Calculated properties

With PET-OMat-S (machine-learned potential), we obtain for B2 PtMn (space group Pm-3m, No. 221) (under an applied pressure of 10 GPa) (remark: without LO-TO splitting) a highest optical phonon frequency at Γ of 225 cm⁻¹.
Calculations on Ga1 Ta3 (space group Pm-3n, No. 223) with BLYP (remark: without LO-TO splitting) yield a highest optical phonon frequency at Γ of 208 cm⁻¹.
With DFT-PBEsol, we obtain for rock-salt LaP (space group Fm-3m, No. 225) (remark: without LO-TO splitting) a highest optical phonon frequency at Γ of 169 cm⁻¹.
With DFT-PBEsol, we obtain for Nb1 Rb1 Se3 (space group Amm2, No. 38) (remark: without LO-TO splitting) a highest optical phonon frequency at Γ of 291 cm⁻¹.
Calculations on Si6 V1 W2 (space group C2/m, No. 12) with PET-OMat-S (machine-learned potential) (remark: without LO-TO splitting) yield a highest optical phonon frequency at Γ of 421 cm⁻¹.
With DFT-PBE, we obtain for Si3 Sn1 (space group P-4m2, No. 115) (cell parameters taken from Si₃Ge) (remark: without LO-TO splitting) a highest optical phonon frequency at Γ of 517 cm⁻¹.
With GFN1-xTB (tight binding), we obtain for w-InN (-1% equibiaxial strain in (11-20)) (remark: without LO-TO splitting) a highest optical phonon frequency at Γ of 437 cm⁻¹. As measured, InN (F-43m) has a highest zone-centre phonon of 457 cm⁻¹ (film, Raman scattering).
Calculations on TaNb2P3 (space group P-6m2) with DFT-PBE (remark: without LO-TO splitting) yield a highest optical phonon frequency at Γ of 388 cm⁻¹.